Simulation summary

[r²SCAN+D3(BJ)-ATM] InSiTe2S (No. 5), at 0.5 GPa: volume = 28.0 Å^3/atom
[PET-OMat-S (machine-learned potential)] NiAs-type SnCu: volume = 19.4 Å^3/atom [expt.: volume = 19.33 Å³/atom (diffraction)]
[SevenNet-l3i5 (machine-learned potential)] CaPt2SiGe (No. 107): volume = 18.5 Å^3/atom
[r2SCAN] Mg2CdZn2O5 (No. 166), -0.75% uniaxial strain along [1-100]: volume = 10.2 Å^3/atom
[HSE06] SnSi3Ge3C (No. 8): volume = 19.5 Å^3/atom
[PET-OMat-S (machine-learned potential)] Zr2Ir3Cd2 (No. 166), -2.4% uniaxial strain along [1-100]: volume = 19.2 Å^3/atom
[r2SCAN] Ga4NP2As (No. 25): volume = 18.3 Å^3/atom
[BEEF-vdW] Sn2Se (No. 194): volume = 28.1 Å^3/atom
[HSE06+D3] LaPtI (No. 164): volume = 32.7 Å^3/atom
[PET-OMAD-S (machine-learned potential)] In6N4PAs (P3m1): volume = 18.8 Å^3/atom
[MACE-MPA-0 (machine-learned potential)] BeCdGeS3O (No. 1), -2% biaxial strain in the (010) plane: volume = 18.6 Å^3/atom
[HSE06] Zr2BiSb (R3m), -0.75% uniaxial strain along [0001]: volume = 25.3 Å^3/atom
[PET-MAD-S 1.6 (machine-learned potential)] HfTeH2 (No. 160): volume = 14.1 Å^3/atom
[HSE06] Ba8P4SO (No. 12): volume = 34.7 Å^3/atom
[r²SCAN+rVV10+SOC] CrTe2 (No. 194) (remark: not the ground state; doubtful): volume = 24.7 Å^3/atom
[PBEsol] double perovskite Ba2HoSbO6, -4.5% biaxial strain in the (001) plane (remark: not the ground state): volume = 13.9 Å^3/atom